Calculated properties

compound & space group & case & theory & calculated minimum direct energy gap [eV] & experiment \\
\hline
KNbO3 (potassium niobium oxide) & P4mm & -2.4% isotropic strain within the (001) plane & GW (G₀W₀@LDA) & 4.285 & - \\
ordered Mg0.25Zn0.75S & Pm & uniaxially strained by -1.2% along [010] & GLLB-SC & 4.044 & Mg0.25Zn0.75S (alloy, P63mc): band gap = 3.95 eV (film, 300 K, optical transmission) \\